Fe₇Al (Im-3m, cubic), double counting: fixed, kelvin: 1200 by PBEsol+DMFT at 1200 K with a fixed double counting -> share of the density of states projected onto magnetic ions at the poorer gap edge in dynamical mean-field theory (0 if there is no gap or a wide band sets it) 0.0 %
calcium carbonate (CaCO₃) (Pnma, orthorhombic) by r2SCAN -> average volume per atom 12 Å3/atom [measured: volume = 11.35 Å³/atom (diffraction)]
CuAl (P213) by r2SCAN -> average volume per atom 13 Å3/atom [measured: CuAl (C2/m): volume = 14.03 Å³/atom (diffraction)]
CsHgOF (C2/m) by HSE06 -> formation energy per atom -1.4 eV per atom
hexagonal close-packed thallium metal, no spin by r2SCAN -> crystallographic density Dx 11.28 g/cc, cohesion energy 2.08 eV per atom, DOS at EF 0.41 per eV per atom [measured: Tl (P63/mmc): cohesive energy = 1.86 eV per atom (298 K); Tl (hex, P63/mmc): density = 11.85 g/cm³]
MoBrF₂ (Immm, orthorhombic) by r²SCAN+rVV10 -> formation energy per atom -2.0 eV per atom
Pb₂Th₅O₁₂ (C2/m, monoclinic) by PBEsol -> computed Eg^dir 2.46 eV
Cs2AgNbSe4 (Fddd) by HSE06 -> computed Eg^dir 2.57 eV, crystallographic density Dx 4.42 g/cc, decomposition energy (negative if stable) 17 meV per atom
VNi8 (I4/mmm) by PBE -> shear modulus G 92 GPa, Young's modulus (Y) 241 GPa
BaFeF4 (Cmc21) by r²SCAN+U -> crystallographic density Dx 4.89 g/cc, decomposition energy (negative if stable) -4 meV per atom [measured: density = 4.74 g/cm³]
LiTiTe2 (P-3m1) by PBE -> crystallographic density Dx 5.44 g/cc, decomposition energy (negative if stable) 22 meV per atom, cohesion energy 3.76 eV per atom, DOS at EF 0.38 per eV per atom
Be₂MnF₆ (I4/mmm, tetragonal) by r²SCAN+U (remark: the magnetic order is undecided) -> maximum local magnetic moment 4.11 μ_B, saturation magnetisation μ_0M_s 0.00 T, energy advantage of parallel spin alignment over the best alternative arrangement 0.0 meV per magnetic atom
ThSeBr2 (C2/m) by rev-vdW-DF2 -> formation energy per atom -1.8 eV per atom
K3Sn5Cl3F10 (Cmcm) by HSE06 -> computed band gap Eg 4.0 eV
Li2ZnSiO4 (I-4) by HSE06 -> computed band gap Eg 5.9 eV
PbSnO₂ (Imma, orthorhombic) by r2SCAN -> ε_elec from r2SCAN 6.58
CsCu₂P (R-3m, rhombohedral) by HSE06 -> average volume per atom 29 Å3/atom
MgZn₂P₂ (P-3m1, trigonal) by PBE -> computed Eg^dir 1.25 eV
Pa₃Au (Cccm, orthorhombic) by r2SCAN -> formation energy per atom 0.0 eV per atom
lanthanum tantalum oxynitride (LaTaON₂) (Ima2, orthorhombic) by HSE06 -> computed Eg^dir 2.48 eV, crystallographic density Dx 9.12 g/cc [measured: LaTaON2 (alloy, Imma): band gap = 2.0 eV (optical measurement)]
Li₂WReO₆ (R3, rhombohedral) by r2SCAN -> formation energy per atom -2.1 eV per atom
TlFe(SO4)2 (R-3) by r²SCAN+U -> crystallographic density Dx 4.47 g/cc
LiBePS4 (I-4) by r²SCAN+rVV10 -> average volume per atom 19 Å3/atom
WMoTe4 (P-6m2) by r²SCAN+rVV10 -> crystallographic density Dx 8.48 g/cc, decomposition energy (negative if stable) 16 meV per atom, cohesion energy 4.23 eV per atom